tetragonal strontium titanium oxide | DFT-PBEsol | computed band gap: 1.92 eV; vs observed: band gap = 3.25 eV (perovskite, single crystal, 8 K, time-gated photoluminescence)
Au-Zn-Al compound AuZn2Al (I-4m2, No. 119), in the CuZn2Al lattice | DFT-PBEsol | computed band gap: 0.00 eV
Cr1 Cu2 Fe1 Pd2 Pt2 (C222, No. 21) | hybrid DFT (HSE06) (remark: not the ground state) | computed band gap: 0.00 eV
mercuric fluorosilicate (HgSiF6) (R-3, No. 148), in the HgGeF6 lattice | hybrid DFT (HSE06) | computed band gap: 5.27 eV
magnesium zinc sulfide (MgZn6S7) (R3m, No. 160) | DFT-PBEsol | computed band gap: 2.12 eV
epsilon-dititanium nitride (P4_2/mnm, No. 136) | vdW-DF | computed band gap: 0.00 eV
Sr2PtPd3 (R-3m) | SCAN+rVV10 | computed band gap: 0.00 eV
C3 N6 Y2 (C2/m, No. 12) | GLLB-SC | computed band gap: 4.98 eV
Al8 As1 P7 (F-43m, No. 216) | hybrid DFT (HSE06) | computed band gap: 2.12 eV
metacinnabar (mercuric sulfide) | DFT (r2SCAN) | computed band gap: 0.00 eV; vs observed: HgS (F-43m): optical gap = 0.54 eV (film, absorption edge from transmission and reflection)
Pd-Cu-Sn compound Pd2CuSn4 (R-3m, No. 166) | HSEsol | computed band gap: 0.00 eV
Ba5Te3SSe (Cm), +5.4% shear strain between [001] and [010] | DSH | computed band gap: 2.70 eV